Q: What does r²SCAN, harmonic give for monoclinic K<sub>2</sub>WO<sub>4</sub> (potassium tungstate) [C2/m]?
A: The lowest optical phonon at Γ (negative if imaginary) by r2SCAN is 36 cm⁻¹, the highest phonon at Γ without the LO shift by r2SCAN is 942 cm⁻¹, the lowest phonon among the waves that double the cell (negative if imaginary) by r2SCAN is -13 cm⁻¹ and the top of the phonon spectrum by r2SCAN is 943 cm⁻¹.
When it is measured, the highest zone-centre phonon is 927 cm⁻¹ (powder, Raman spectroscopy).

Task: estimate the r²SCAN, harmonic result for IrN2 [P21/c].
Answer: lowest optical phonon at Γ (negative if imaginary) by r2SCAN 176 cm⁻¹, highest phonon at Γ without the LO shift by r2SCAN 881 cm⁻¹, lowest phonon among the waves that double the cell (negative if imaginary) by r2SCAN 110 cm⁻¹, most imaginary phonon (negative, or 0 if there is none) by r2SCAN 0 cm⁻¹, top of the phonon spectrum by r2SCAN 904 cm⁻¹ and mean phonon frequency by r2SCAN 529 cm⁻¹

Q: What does r²SCAN, harmonic give for tetragonal Mg<sub>3</sub>Zn<sub>12</sub>SnSe<sub>16</sub> [I-4m2]?
A: The lowest optical phonon at Γ (negative if imaginary) by r2SCAN is -20 cm⁻¹, the highest phonon at Γ without the LO shift by r2SCAN is 302 cm⁻¹, the lowest phonon among the waves that double the cell (negative if imaginary) by r2SCAN is -26 cm⁻¹, the most imaginary phonon (negative, or 0 if there is none) by r2SCAN is -26 cm⁻¹ and the top of the phonon spectrum by r2SCAN is 306 cm⁻¹.

Task: estimate the r²SCAN, harmonic result for HgSb2 [P-3m1].
Answer: lowest optical phonon at Γ (negative if imaginary) by r2SCAN 58 cm⁻¹, highest phonon at Γ without the LO shift by r2SCAN 152 cm⁻¹, lowest phonon among the waves that double the cell (negative if imaginary) by r2SCAN 30 cm⁻¹, most imaginary phonon (negative, or 0 if there is none) by r2SCAN 0 cm⁻¹, top of the phonon spectrum by r2SCAN 166 cm⁻¹ and mean phonon frequency by r2SCAN 78 cm⁻¹

Q: What does r²SCAN, harmonic give for orthorhombic BaTa<sub>6</sub>O<sub>16</sub> [Amm2]?
A: The lowest optical phonon at Γ (negative if imaginary) by r2SCAN is -54 cm⁻¹, the highest phonon at Γ without the LO shift by r2SCAN is 895 cm⁻¹, the lowest phonon among the waves that double the cell (negative if imaginary) by r2SCAN is -51 cm⁻¹, the most imaginary phonon (negative, or 0 if there is none) by r2SCAN is -54 cm⁻¹ and the top of the phonon spectrum by r2SCAN is 979 cm⁻¹.

Task: estimate the r²SCAN+rVV10, harmonic result for orthorhombic Tl<sub>2</sub>SeS [Fmmm].
Answer: lowest optical phonon at Γ (negative if imaginary) by r2SCAN 13 cm⁻¹, highest phonon at Γ without the LO shift by r2SCAN 283 cm⁻¹, lowest phonon among the waves that double the cell (negative if imaginary) by r2SCAN 9 cm⁻¹, most imaginary phonon (negative, or 0 if there is none) by r2SCAN 0 cm⁻¹, top of the phonon spectrum by r2SCAN 283 cm⁻¹ and mean phonon frequency by r2SCAN 107 cm⁻¹

Task: estimate the harmonic phonons (r²SCAN, with PBEsol+U's Born charges) result for rhombohedral Ba<sub>3</sub>Mn<sub>2</sub>O<sub>8</sub> (barium manganate(V)) [R-3m].
Answer: lowest optical phonon at Γ (negative if imaginary) by r2SCAN 43 cm⁻¹, highest phonon at Γ without the LO shift by r2SCAN 845 cm⁻¹, lowest phonon among the waves that double the cell (negative if imaginary) by r2SCAN 29 cm⁻¹, most imaginary phonon (negative, or 0 if there is none) by r2SCAN 0 cm⁻¹, top of the phonon spectrum by r2SCAN 897 cm⁻¹ and mean phonon frequency by r2SCAN 318 cm⁻¹

Task: estimate the r²SCAN, harmonic result for cubic Pb<sub>15</sub>ZnTe<sub>16</sub> [Im-3m].
Answer: lowest optical phonon at Γ (negative if imaginary) by r2SCAN -65 cm⁻¹, highest phonon at Γ without the LO shift by r2SCAN 108 cm⁻¹, lowest phonon among the waves that double the cell (negative if imaginary) by r2SCAN -65 cm⁻¹, most imaginary phonon (negative, or 0 if there is none) by r2SCAN -65 cm⁻¹ and top of the phonon spectrum by r2SCAN 119 cm⁻¹

Q: What does r²SCAN, harmonic give for hexagonal ZrMoN<sub>2</sub> [P6<sub>3</sub>/mmc]?
A: The lowest optical phonon at Γ (negative if imaginary) by r2SCAN is 91 cm⁻¹, the highest phonon at Γ without the LO shift by r2SCAN is 596 cm⁻¹, the lowest phonon among the waves that double the cell (negative if imaginary) by r2SCAN is 53 cm⁻¹, the most imaginary phonon (negative, or 0 if there is none) by r2SCAN is 0 cm⁻¹, the top of the phonon spectrum by r2SCAN is 637 cm⁻¹ and the mean phonon frequency by r2SCAN is 349 cm⁻¹.

Task: estimate the r²SCAN, harmonic result for Hf2Al3C4 [P63/mmc].
Answer: lowest optical phonon at Γ (negative if imaginary) by r2SCAN 56 cm⁻¹, highest phonon at Γ without the LO shift by r2SCAN 815 cm⁻¹, lowest phonon among the waves that double the cell (negative if imaginary) by r2SCAN -44 cm⁻¹, most imaginary phonon (negative, or 0 if there is none) by r2SCAN -44 cm⁻¹ and top of the phonon spectrum by r2SCAN 843 cm⁻¹

Q: What does r²SCAN, harmonic give for tetragonal YCu<sub>4</sub>Au<sub>8</sub> [I4/mmm]?
A: The lowest optical phonon at Γ (negative if imaginary) by r2SCAN is 41 cm⁻¹, the highest phonon at Γ without the LO shift by r2SCAN is 224 cm⁻¹, the lowest phonon among the waves that double the cell (negative if imaginary) by r2SCAN is 24 cm⁻¹, the most imaginary phonon (negative, or 0 if there is none) by r2SCAN is 0 cm⁻¹, the top of the phonon spectrum by r2SCAN is 235 cm⁻¹ and the mean phonon frequency by r2SCAN is 109 cm⁻¹.

Task: estimate the r²SCAN, harmonic result for Bi2TiO5 [Cmc21].
Answer: lowest optical phonon at Γ (negative if imaginary) by r2SCAN 59 cm⁻¹, highest phonon at Γ without the LO shift by r2SCAN 864 cm⁻¹, lowest phonon among the waves that double the cell (negative if imaginary) by r2SCAN 31 cm⁻¹, most imaginary phonon (negative, or 0 if there is none) by r2SCAN 0 cm⁻¹, top of the phonon spectrum by r2SCAN 879 cm⁻¹ and mean phonon frequency by r2SCAN 306 cm⁻¹